With r2SCAN, we obtain for RbAu(IO3)4 [C2] a V/N of 16.7 Å3/atom. When it is measured, the volume is 16.34 Å³/atom (293 K, diffraction).
With HSE06, we obtain for filled beta-cristobalite-type CsTaN2 [Fd-3m] a V/N of 21.9 Å3/atom.
With r2SCAN+rVV10, we obtain for Ge<sub>3</sub>(BO<sub>3</sub>)<sub>2</sub> [No. 167] a V/N of 13.2 Å3/atom.
Calculations on Tl<sub>2</sub>PbI<sub>4</sub> [No. 65] with r2SCAN+rVV10 yield a V/N of 46.2 Å3/atom.
Calculations on La<sub>2</sub>PdSb<sub>2</sub> [No. 115] with r2SCAN+rVV10 yield a V/N of 29.8 Å3/atom.
Calculations on NeHg<sub>2</sub>SbF<sub>6</sub> [No. 2] with r2SCAN+rVV10 yield a V/N of 17.4 Å3/atom.
With r2SCAN+rVV10, we obtain for rock-salt ZnTe [Fm-3m] a V/N of 23.1 Å3/atom. Measurements on ZnTe (F-43m) find a volume of 28.22 Å³/atom (diffraction).
With r2SCAN, we obtain for ThGeTeO<sub>7</sub> [No. 160] (NSP calculation) a V/N of 24.1 Å3/atom.
Calculations on Bi<sub>3</sub>TeI [No. 160] with r2SCAN+rVV10 yield a V/N of 37.5 Å3/atom.
With r2SCAN+rVV10, we obtain for TlCrSnS4 [Pm] a V/N of 24.2 Å3/atom.
Calculations on ZrReSi [No. 189] with PBE yield a V/N of 16.2 Å3/atom.
With HSE06, we obtain for TeO2 [P21/c] a V/N of 16.8 Å3/atom. Measurements on TeO2 (P41212) find a volume of 14.66 Å³/atom (diffraction).
With r2SCAN+rVV10, we obtain for ZrBeB [No. 187] a V/N of 11.7 Å3/atom.
Calculations on Ga<sub>3</sub>AsS<sub>2</sub> [No. 156] with r2SCAN yield a V/N of 22.7 Å3/atom.
Calculations on La5RhCuAl [Amm2] with PBE yield a V/N of 28.0 Å3/atom.
Calculations on Ti<sub>2</sub>PTe<sub>2</sub> [No. 166] with optB86b-vdW yield a V/N of 21.7 Å3/atom.
With r2SCAN+U, we obtain for NiF2 [R-3m] a V/N of 11.7 Å3/atom. Experiment gives NiF2 (P42/mnm) a volume of 11.12 Å³/atom (diffraction).
Calculations on Rb<sub>2</sub>LiAlF<sub>6</sub> [No. 164] with r2SCAN yield a V/N of 14.6 Å3/atom.
With r2SCAN, we obtain for CeYN2 [I41/amd] a V/N of 15.5 Å3/atom.
Calculations on NaCd<sub>2</sub> [No. 191] with r2SCAN yield a V/N of 23.7 Å3/atom.
With r2SCAN, we obtain for Ta<sub>2</sub>Sn [No. 62] a V/N of 18.9 Å3/atom.
Calculations on Nb<sub>5</sub>W [No. 164] with r2SCAN yield a V/N of 17.6 Å3/atom.
With r2SCAN+U, we obtain for Ni<sub>2</sub>FeSbO<sub>6</sub> [No. 148] a V/N of 10.9 Å3/atom.
With r2SCAN, we obtain for Ca<sub>3</sub>(BO<sub>3</sub>)As [No. 167] a V/N of 16.0 Å3/atom.